Computed values

GeSb2Te4 (GST-124) (R-3m, rhombohedral), (10-11)-oriented surface, 11.0 Å film by GGA-PBEsol -> average nearest-neighbour interatomic distance 2.830 Å, z_max − z_min of the slab's atomic positions 10.75 Å, minimum nearest-neighbour distance 2.709 Å
PdAg2, (001) film, about 9 Å thick ({110} on the underlying cubic axes) by LDA -> D(E_F) 0.289 states/eV per atom
ordered Ga0.8Al0.2As(11-20) surface (R3m, rhombohedral), 8.1 Å film by r²SCAN -> E_vac − E_VBM 5.3 eV
In6PAs5 (P1, triclinic) by r²SCAN -> cell length a 4.290 Å, lattice constant b 7.044 Å, lattice parameter c 11.34 Å
ordered Sn0.5Ge0.5Se0.5Te0.5(11-20) surface (R3m, rhombohedral), 4.2 Å film by HSE06@PBE -> E_vac − E_VBM 4.9 eV
α-elemental iron(110) surface, 5.9 Å film by RPBE -> net spin moment 2.6 μ_B/atom
chalcopyrite AgInSe2 (I-42d), (110) surface, 10.7 Å film by PBEsol+D3(BJ)-ATM -> conduction band minimum below the vacuum level 4.6 eV
ordered AlP0.5As0.5(11-20) surface (R3m, rhombohedral), 5.9 Å film by GGA-PBEsol -> calculated band gap E_g 0.3 eV
ordered PbS0.5Se0.5(11-20) surface (R-3m, rhombohedral), 8.6 Å film by LAK -> E_vac − E_VBM 4.9 eV
auricupride (Cu3Au), (111)-oriented surface, 11.0 Å film by WC -> vacuum work function 5.0 eV
ordered Al1.5Ga0.5O3 (R-3, rhombohedral) by SevenNet-l3i5 (machine-learned potential) -> average volume per atom 9 A^3/atom
Mg2SnSiN4 (I-4) by GGA-PBE -> calculated largest energy gap near the Fermi level 2.018 eV, calculated E_LUMO − E_HOMO 2.018 eV
Pd3IrPt2Ge3 (Pm, monoclinic) by PET-OMat-S (machine-learned potential) -> formation enthalpy -0.4 eV/atom
cubic aluminium arsenide by r2SCAN+D3(BJ) -> average volume per atom 23 A^3/atom; vs experiment: volume 22.67 Å³/atom (diffraction)
ordered YTa0.5Nb0.5O4 (P1, triclinic), substitutional nitrogen on the oxygen site (site 3 of 8), 1 in 16 by GGA-PBEsol -> cell length a 5.131 Å, lattice constant b 5.200 Å, lattice parameter c 5.391 Å, doped-site bond distance d_avg, averaged over the 5 nearest neighbours 2.259 Å, change in average atomic volume 1.098 %
Mo (molybdenum) (Im-3m, cubic), (110)-oriented surface, 17.6 Å film by LDA -> average nearest-neighbour interatomic distance 2.657 Å, z_max − z_min of the slab's atomic positions 15.26 Å, minimum nearest-neighbour distance 2.617 Å